First-principles data

With HSE06 hybrid DFT, we obtain for Ag2CrO4 (space group Fd-3m) a computed E$_g$ of 2.50 eV. Experiment gives Ag2CrO4 (orthorhombic, Pnma) a band gap of 1.82 eV (powder, UV-vis diffuse reflectance). With HSE06 hybrid DFT, we obtain for Cu$_2$ZnSiTeS$_3$ (space group Cm) a computed E$_g$ of 1.85 eV. Calculations on cubic Li4CeCu3F12 (space group #204) with HSE06 hybrid DFT yield a computed E$_g$ of 0.00 eV. Calculations on KPdPuS3 (space group Cmcm) with HSE06 hybrid DFT yield a computed E$_g$ of 0.67 eV.